InGaSSe (space group R3m), -1.6% biaxial strain in the (0001) plane by HSE06+D3 → unit-cell parameter a 3.739 Å, c lattice constant 49.96 Å, crystal density 4.868 g/cc, mean nearest-neighbour distance 2.474 Å, shortest bond length from Ga to its first coordination sphere 2.376 Å, longest Ga bond length in the first coordination shell 2.628 Å
Cr1 V4 (space group R-3m) by r2SCAN meta-GGA → DOS within ~0.2 eV of E_F 1.328 states/eV per atom
inverse Heusler Mn2CoGe, -0.75% equibiaxial strain in (001) by DFT (PBEsol) (remark: doubtful) → orbital magnetic moment of the most magnetic element 0.018 μ_B, E(ε) − E(0) 0.788 meV per atom, ⟨σ_∥⟩ (tension positive) -1.476 GPa
Ga1 In1 N4 Sn1 Zn1 (space group Aem2), Cm-type order, 100% pairs of dissimilar atoms by AM05 → direction-averaged hole mass m_h (harmonic mean) 0.148 m₀
Co1 O1 Sc2 (space group R-3m), -2% [0001] uniaxial strain by SOGGA → average volume per atom 13.1 Å^3/atom
Pt1 S3 Se3 Sn2 (space group P3m1), -1.6% equibiaxial strain in (0001) by DFT-LDA → theoretical smallest valence-to-conduction band gap at the same k-point 1.008 eV
Au2 Fe1 In1 (space group Pmmm) by DFT (PBEsol) → unit-cell parameter a 3.992 Å, unit-cell edge length b 4.045 Å, c lattice constant 4.103 Å, crystal density 14.15 g/cc, mean nearest-neighbour distance 2.842 Å, shortest bond length from Au to its first coordination sphere 2.842 Å
CaPbSn2Te4 (space group Imma), Imma order with 62% unlike pairs by PET-OMAD-S (machine-learned potential) → B_0 41 GPa
zirconium monogermanide (space group Pnma), -2.25% equibiaxial strain in (001) by r2SCAN meta-GGA → unit-cell parameter a 6.940 Å, unit-cell edge length b 3.826 Å, c lattice constant 5.480 Å, crystal density 7.479 g/cc, mean nearest-neighbour distance 2.663 Å, shortest bond length from Ge to its first coordination sphere 2.605 Å
Cl6 Ir1 Mg1 Rb1 (space group P312) by DD-r2SCANH → theoretical VBM–CBM gap 5.67 eV
Cu1 Ga1 Mg1 Te3 (space group Cm), fixed MgCuInTe3 cell by PET-OMat-S+D3(BJ) (machine-learned potential) → B_0 35 GPa
lanthanum lutetium oxide (space group P3m1), +0.8% equibiaxial strain in (11-20) by vdW-DF-C09 → theoretical smallest valence-to-conduction band gap at the same k-point 4.299 eV; vs experiment: LaLuO3 (Pnma): optical gap 5.6 eV (at an unstated temperature, on a single crystal)
Cu1 Ni3 V4 (space group Fmm2), +1.5% equibiaxial strain in (001) by r2SCAN meta-GGA → average volume per atom 12.0 Å^3/atom
C2N2Te3 (space group Pnma) by PBEsol+D3(BJ) (remark: doubtful) → direction-averaged hole mass m_h (harmonic mean) 0.790 m₀
rock-salt tin monoselenide (space group Fm-3m), starting from the Pmmn structure by r2SCAN+rVV10 → theoretical VBM–CBM gap 0.00 eV; vs experiment: SnSe (phase not stated): band gap 0.9 eV (indirect, bulk)
Fe4 V3 (space group I4/mmm), +1% equibiaxial strain in (001) by PET-OMat-S (machine-learned potential) → E(ε) − E(0) 2.257 meV per atom, ⟨σ_∥⟩ (tension positive) 2.959 GPa